DFT results

With BEEF-vdW, we obtain for face-centered cubic platinum a net spin moment of 0.2 μB/atom.

Calculations on rocksalt barium oxide (Fm-3m) (single point on the r2SCAN geometry) with GLLB-SC yield a calculated smallest valence-to-conduction band separation at the same k-point of 4.62 eV. Experimentally, it has a smallest direct gap of 3.98 eV (NaCl type, single crystal, 2 K, direct gap at X point).

With GGA-PBE, we obtain for Tl4PbTe3 (I4/mcm) a calculated energy gap of 0.1 eV. Experiment gives it a band gap of 0.19 eV (tetragonal, single crystal, ellipsometry / UV-vis diffuse reflectance).

With AM05, we obtain for LiBaB9O15 (R-3c) a V/N of 12 Å3/atom. Experimentally, LiBaB9O15 (R-3c) has a volume of 11.37 Å³/atom (293 K, diffraction).

Calculations on marcasite-type ruthenium diantimonide (Pnnm) with vdW-DF-cx yield a calculated energy gap of 0.0 eV. In experiments on RuSb2 (Pnnm), the band gap is 0.3 eV (powder, 300 K, thermal activation of conductivity).

Calculations on half-Heusler GdPdBi with r²SCAN+D4 yield an isotropic shear modulus of 41.5 GPa, a polycrystalline elastic modulus E of 107 GPa, a ν (polycrystalline) of 0.294, an elastic stiffness coefficient c11 of 142 GPa, an elastic stiffness coefficient c12 of 59.2 GPa and an elastic stiffness coefficient c13 of 59.2 GPa. Measurements on it find a Young's modulus of 102 GPa (half-Heusler, polycrystal, PEM).

With PBE0, we obtain for KAg2SbS3 (P-1) a calculated smallest valence-to-conduction band separation at the same k-point of 3.40 eV.

Calculations on 211 MAX phase Ti2AlC with optB86b-vdW yield an elastic stiffness coefficient c33 of 278 GPa, an elastic stiffness coefficient c44 of 113 GPa and an elastic stiffness coefficient c66 of 123 GPa.

Calculations on SrMg3SiN4 (I41/a) (single point on the r2SCAN geometry) with G0W0@r²SCAN, plus r²SCAN's shift by spin-orbit coupling yield a calculated energy gap of 4.3 eV. Measurements on it find an optical gap of 3.9 eV (tetragonal, UCr4C4-type).

With revPBE, we obtain for olivine-type Tm2ZnS4 a unit-cell parameter a of 13.504 Å, a b-axis length of 7.857 Å and a lattice parameter c of 6.337 Å. When it is measured, a = 13.308, b = 7.769, c = 6.285 Å (diffraction, on the paper's own axes).

With BLYP, we obtain for Na2IrO3 (C2/m) a formation energy per atom of -1.3 eV/atom.

With GGA-PBE, we obtain for EuCdGeS4 (Ama2) a spin moment at the Eu site of 6.79 μB.

With vdW-DF-cx, we obtain for lead fluorobromide (PbBrF) (P4/nmm) a formation energy per atom of -1.7 eV/atom.

Calculations on zinc germanate (Zn2GeO4) (R-3) with MS2 yield a unit-cell parameter a of 14.259 Å and a lattice parameter c of 9.516 Å. When it is measured, a = 14.19, c = 9.46 Å (R-3).

Calculations on CsCu2I3 (Cmcm) with GGA-PBE yield a V/N of 37 Å3/atom. When it is measured, the volume is 34.94 Å³/atom (diffraction).

With B3LYP, we obtain for BaLa2In2S7 (Pbam) a formation energy per atom of -1.8 eV/atom.